Simulation summary

crystal, space group, system, method, remark, result, lab value
Ta2ZrTiN4, #25, -, PBEsol+DMFT, -, long-time d-shell moment in the paramagnet (maximum over sites) 0.120 μ_B; max. d-shell μ_inst 1.441 μ_B; QP mass enhancement 1.075, -
In2Zn, #65, fixed MgIn2 cell, r²SCAN, -, "DOS near EF (about ±0.2 eV) 0.408 states/eV per atom; polarization-averaged intraband plasma energy 9.904 eV; product of resistivity and electron mean free path, averaged over directions 7.479 10⁻¹⁶ Ω m²", -
SnZrO4, #65, -, GW (G₀W₀@HSE06), -, theoretical band-gap energy 4.5 eV, -
half-Heusler FeVSb, -, uniaxial strain ∥ [001]: +0.5%, GGA-PBEsol, -, lowest zone-center optical phonon frequency (negative if imaginary) 217.1 1/cm; average κL at 300 K 23.16 W/(m K); phonon thermal conductivity κph in the plane normal to c at 300 K 23.12 W/(m K); phonon thermal conductivity along the c-axis at 300 K 23.25 W/(m K); mean κ_lat of the monoisotopic crystal at T = 300 K 23.38 W/(m K), "unstrained FeVSb (F-43m): thermal conductivity 13 W/(m K) (300 K); unstrained FeVSb (half-Heusler, F-43m): thermal conductivity 13 W/(m K) (298 K)"
K2Rb3CsAs2, #156, "under uniaxial strain of +2% in the [0001] direction, other dimensions fixed", GGA-PBEsol, without LO-TO splitting, highest optical phonon frequency at Γ 126 1/cm, -
SnPt2Co, #123, -, GGA-PBEsol, not the ground state, vL (polycrystal) 4.641 km s⁻¹; polycrystalline shear wave velocity 2.418 km s⁻¹; elastic-constant Debye temperature TD 327.2 K, -
NiSi2, Fm-3m, -1.5% biaxial strain in the (110) plane, GGA-PBEsol, -, "DOS near EF (about ±0.2 eV) 0.298 states/eV per atom; Fermi velocity averaged over the Fermi surface 6.320 10⁵ m/s; polarization-averaged intraband plasma energy 5.505 eV; product of resistivity and electron mean free path, averaged over directions 12.85 10⁻¹⁶ Ω m²; elastic strain energy 4.742 meV/atom; average in-plane stress (tensile positive) -3.962 GPa", unstrained NiSi2 (Fm-3m): plasma energy 4.6 eV (Drude fit to optical constants)
HgAu2SiS2Se2, #5, -, vdW-DF2, -, theoretical lowest direct bandgap 1.403 eV, -
calcium molybdate, #63, -, GGA-PBEsol, -, formation energy -2.5 eV atom⁻¹, CaMoO4 (I41/a): formation enthalpy -1546.8 kJ/mol (298 K)
Fr2GeCl4, I4/mmm, -, PET-MAD-S 1.6 (machine-learned potential), -, elastic modulus C11 43.53 GPa; elastic modulus C12 10.31 GPa; elastic modulus C13 12.31 GPa; elastic modulus C33 43.96 GPa; elastic modulus C44 -4.43 GPa, -
Cu2InScO4, C2/m, -, LC-ωPBE+SOC, -, theoretical band-gap energy 8.0 eV, -
InNiFeNb, #44, -, PBEsol+DMFT, -, long-time d-shell moment in the paramagnet (maximum over sites) 1.391 μ_B; max. d-shell μ_inst 2.076 μ_B, -
Mg2STe, #160, "(0001) biaxial strain, ε = +1.5%", r²SCAN, -, theoretical band-gap energy 2.1 eV, -
ZnRh2Hf, #123, -, GGA-PBEsol, -, bulk modulus B 203 GPa, -
BaYF5, P4/mmm, -2.25% biaxial strain in the (001) plane, r2SCAN+D3(BJ), -, static εr 10, -
Y2NBi, #129, "(110) biaxial strain, ε = -2%", r2SCAN+SOC, -, theoretical band-gap energy 0.0 eV, -